Computed values

As measured, SrRuO3 (Pnma) has a net moment of 0.324 μB/atom (roughly, extrapolated to 0 K, by SQUID magnetometry, on a single crystal). Within MS2, cubic SrRuO3 (Pm-3m) is found to have a net magnetic moment of 0.4 μB per atom.
As2 Ga3 N1 (#156) was studied in MACE-MPA-0 (machine-learned potential), where its shear modulus (Hill average) equals 25.53 GPa, its Young's modulus (Hill average) equals 68.41 GPa, its elastic constant C11 equals 96.23 GPa, its elastic constant C12 equals 58.62 GPa, its elastic constant C13 equals 47.78 GPa and its elastic constant C33 equals 147.3 GPa.